{"compound": "SnGeSi6", "space_group": "P-42m, #111", "system": "neutral Sn-on-Ge antisite defect (Sn_{Ge}), 32-atom cell", "method": "DFT-PBEsol", "mean outward shift of the defect site's first shell of neighbours [Å]": 0.139, "largest shift of a host atom [Å]": 0.140}
{"compound": "CoAl(11-20)", "space_group": "R-3m, #166", "system": "4.1 Å film", "method": "DFT-PBEsol", "net magnetic moment [μB/atom]": 0.5}
{"compound": "PbBr2", "space_group": "P63mc", "system": "sheet, 3 layers", "method": "rev-vdW-DF2", "calculated smallest direct gap [eV]": 2.595, "observed": "bulk PbBr2 (Pnma): optical gap = 3.93 eV (8 K, two-photon excitation spectroscopy)"}
{"compound": "Ga5P3As2", "space_group": "R3m, #160", "method": "DFT (r2SCAN)", "formation energy [eV/atom]": -0.5}
{"compound": "MgSnAs2", "system": "thin film exposing the (11-20) face, about 9 Å thick (on the ordered crystal's own axes), with P for the outermost As", "method": "DFT-PBE", "ionization energy [eV]": 5.2}
{"compound": "WMoSe4", "space_group": "C2/m, #12", "method": "MACE-MPA-0 (machine-learned potential)", "remark": "doubtful: it includes the strain energy of another functional's geometry", "formation energy [eV/atom]": -0.6}
{"compound": "Nb5C2N3", "space_group": "Cm", "system": "neutral C interstitial, 30-atom cell, from the pure elements", "method": "r2SCAN+D3(BJ)", "formation energy [eV]": 1.9}
{"compound": "baddeleyite-type TaNO", "method": "DFT-PBE", "volume [Å³/atom]": 11, "observed": "volume = 10.76 Å³/atom (diffraction)"}